Computed values

orthorhombic Nd2HPO2 [Cmcm]
functional: r²SCAN+D4
mean atomic volume: 16.4 A^3/atom

tetragonal Be2ZnO3 [I-4m2]
functional: hybrid DFT (HSE06)
mean atomic volume: 8.3 A^3/atom

triclinic NbTlI4Br2 [P1]
functional: r²SCAN+rVV10
mean atomic volume: 37.9 A^3/atom

AgCu2PSe4 [I-42m]
functional: DFT (r2SCAN)
mean atomic volume: 21.8 A^3/atom

cubic Ag3Ge2Si3P6 [I-43m]
functional: DFT (r2SCAN)
mean atomic volume: 19.0 A^3/atom

MnSeO3 [Pnma]
functional: r²SCAN+U
mean atomic volume: 12.4 A^3/atom
expt.: volume 12.33 Å³/atom (diffraction)

tetragonal Ga2AgLiTe4 [I-42m]
functional: r²SCAN+rVV10
mean atomic volume: 29.5 A^3/atom

monoclinic BPON2 [Cc]
functional: DFT (r2SCAN)
mean atomic volume: 8.6 A^3/atom

rhombohedral Hf3CaC2N2 [R-3m]
functional: DFT (r2SCAN)
mean atomic volume: 12.8 A^3/atom

rhombohedral Ga7GeO12 [R-3]
functional: DFT (r2SCAN)
mean atomic volume: 10.2 A^3/atom

MgHfB4 [P6/mmm]
functional: DFT (r2SCAN)
mean atomic volume: 9.8 A^3/atom

monoclinic HgCu2SiTe2Se2 [C2]
functional: r²SCAN+rVV10
mean atomic volume: 24.8 A^3/atom